Simulation summary

With MS2, we obtain for a freestanding sheet of Sb2SeTe2 a CBM effective mass of 0.11 m₀.

With PW91, we obtain for CuO2Tl (space group No. 194) (at 12 GPa) (remark: doubtful) a density of states within about 0.2 eV of the Fermi energy of 0.213 states/eV per atom.

Experiment gives K4P2Zn (R-3m) a volume of 34.53 Å³/atom (diffraction). With r2SCAN meta-GGA, we obtain for K4P2Zn (space group No. 166) a mean atomic volume of 34 Å³/atom.

Calculations on Ge9Si6Sn (space group No. 156) with PET-MAD-S 1.6 (machine-learned potential) yield a ΔEf of 0.0 eV/atom.

With GGA-PBE, we obtain for CaF2-type NiSi2 (uniaxially strained by +2.4% along [001]) (remark: without LO-TO splitting) a highest phonon wavenumber at q = 0 (without LO–TO splitting) of 320 cm^-1.

With GGA-PBE, we obtain for NaCrN2 (space group I-42d) (+1.6% biaxial strain in the (001) plane) a lattice strain perpendicular to the (001) planes of -1.842 %.

Calculations on HgMgTe3Zn (space group No. 156) with MACE-MPA-0 (machine-learned potential) yield a minimum optical phonon frequency ω_min at the Γ point (imaginary modes negative) of 25.09 cm^-1.

Calculations on HfS3Sr (space group No. 99) with SevenNet-l3i5+D3(BJ) (machine-learned potential) yield a mean atomic volume of 24 Å³/atom.